Simulation summary

According to r2SCAN meta-GGA, orthorhombic PtRh₂Zn [No. 65] has a transverse speed of sound in a polycrystal of 2.642 km/s and an elastic Debye temperature of 365.2 K. At the r2SCAN meta-GGA level, trigonal AlB₅N₆ [No. 156] (at p = 2.5 GPa) (remark: without LO-TO splitting) shows a highest zone-center phonon frequency of 1275 cm⁻¹. According to MS-B86bl, hexagonal LuSc₃N₄ [No. 187] has a hole mass (harmonic mean over directions) of 0.352 m_e. At the r2SCAN meta-GGA level, tetragonal InGa₂AlSb₄ [No. 82] shows a lattice constant a of 6.253 Å, a lattice constant c of 12.47 Å, a density of 5.233 g/cm³, a mean distance to the nearest neighbour of 2.680 Å, a shortest distance from In to its first shell of neighbours of 2.815 Å and a longest distance from In to its first shell of neighbours of 2.815 Å. At the HSE06 hybrid DFT level, MgCd4Se2Te3 [R3m] shows a calculated band gap of 1.2 eV. In the lab, Li2ZnSi (P-3m1) shows a volume of 16.06 Å³/atom (diffraction). At the SCAN level, cubic Li₂ZnSi [No. 216] shows a volume of 13 Å³ per atom. At the r2SCAN meta-GGA level, cubic Mn₂CoGa [No. 216] (remark: doubtful: the run may have ended in a false, metastable or unconverged electronic or spin state) shows a volume of 13 Å³ per atom. According to HSE06 hybrid DFT, Lu2AsBi [R-3m] has a bulk modulus of 70 GPa. At the PBEsol+DMFT level, trigonal CrHfAs₂ [No. 164] shows a largest lasting moment of a d shell in the paramagnet of 3.264 μB and a largest instantaneous moment of a d shell of 3.520 μB. At the r²SCAN+D3(BJ) level, monoclinic NaNb₃O₈ (sodium triniobate) [No. 15] shows a calculated smallest direct gap of 3.450 eV. At the r2SCAN meta-GGA level, orthorhombic MgHg₂Pb₂S₅ [No. 44] shows a hole mass (harmonic mean over directions) of 0.944 m_e. At the HSE06+BSE level, tetragonal AlBN₂ [No. 115] ((001) in-plane biaxial strain of -1%) shows a refractive index at 589 nm with excitons of 2.131.